Calculated properties

* blue bronze K3Mo10O30: PBE0 net moment 0.0 μB per atom
* B4Mn3 (space group Immm): RPBE net moment 0.3 μB per atom
* Rh2S3 (space group Pbcn): PET-MAD (a learned potential that was trained on r²SCAN), at its own relaxed structure and not DFT's volume 16 Å³ per atom [experimental value: volume 15.54 Å³/atom (diffraction)]
* Th2Se5 (space group Pbcn): HSEsol lattice constant a 7.918 Å, lattice constant b 10.589 Å, lattice constant c 7.929 Å [experimental value: a = 7.922, b = 10.716, c = 7.938 Å (diffraction, on the paper's own axes)]
* klockmannite CuSe (space group P63/mmc): DFT (PBEsol) volume 19 Å³ per atom [experimental value: volume 19.31 Å³/atom (diffraction)]
* ClLiO4 (space group Pnma): LAK energy of formation -0.7 eV per atom [experimental value: formation enthalpy -381 kJ/mol (298.15 K, evaluated thermochemical table)]
* Na2O7W2 (space group Cmce): DFT (PBEsol) energy of formation -2.2 eV per atom [experimental value: formation enthalpy -2.262 eV/atom]
* A15 V3Sn (space group Pm-3n): optB86b-vdW lattice constant a 4.924 Å [experimental value: a = 4.931 Å (diffraction)]
* α-IrLi2O3 (space group C2/m): vdW-DF-cx volume 9 Å³ per atom
* PdTe2 (space group P-3m1): HSE06+D3 volume 23 Å³ per atom [experimental value: volume 23.90 Å³/atom (113 K, diffraction)]
* rock-salt NbC (space group Fm-3m): SCAN longitudinal speed of sound 8.81 km/s, transverse speed of sound 5.28 km/s, Debye temperature 773 K [experimental value: Debye temperature 742 K (from elastic constants, per gram-atom basis, average or preferred value)]
* SeZn, at the r2SCAN geometry: G0W0@r²SCAN calculated band gap 2.8 eV [experimental value: band gap 2.7 eV (bulk)]
* BiMnO3 (space group C2/c): RPBE (remark: without LO-TO splitting) top optical phonon 497 cm⁻¹ [experimental value: highest zone-centre phonon 637.4 cm⁻¹ (300 K, Raman scattering)]
* YAg2 (space group I4/mmm): MACE-MPA-0 (a learned potential that was trained on PBE), at its own relaxed structure and not DFT's energy of formation -0.3 eV per atom [experimental value: formation enthalpy -79.8 kJ/mol (high-temperature direct synthesis calorimetry)]
* PbFCl-type ClFSr: r²SCAN0 isotropic shear modulus 28.5 GPa, isotropic Young's modulus 73.0 GPa, isotropic Poisson's ratio 0.281, elastic constant C11 97.7 GPa, elastic constant C12 28.9 GPa, elastic constant C13 42.6 GPa [experimental value: C11 93.8 GPa (ultrasonic and Brillouin scattering), C12 29.6 GPa (ultrasonic and Brillouin scattering)]
* B4Ce (space group P4/mbm): DFT (PBE) lattice constant a 7.176 Å, lattice constant c 4.075 Å [experimental value: a = 7.205, c = 4.09 Å (UB4 type, X-ray diffraction)]